Calculated properties

compound  space group  case  method  calculated electronic band gap [eV]  observed
Zn4MgTe3Se2  P1  -  DFT-PBEsol  1.32  -
defect chalcopyrite In2CdTe4  -  P = 1 GPa  DD-r²SCANH  1.89  In2CdTe4 (I-4) at ambient pressure: band gap = 1.27 eV (optical absorption)
TiMoSi  Ima2  -  vdW-DF3-opt1  0.00  -
Mg3RbKGeP4  P2  -  DD-r²SCANH  2.03  -
tetragonal rutile SnO2  -  P = 4.5 GPa  DFT-HSE06  3.17  SnO2 (P42/mnm): band gap = 3.5 eV (n-type electrode)
V3TiC4  Pmm2  -  DFT-HSE06  0.00  -
Al3Ni4Nb2Ge3  I4/mmm  -  DFT-r2SCAN  0.00  -
Cu3Al  Immm  on the lattice of Au3Al  r²SCAN+rVV10  0.00  -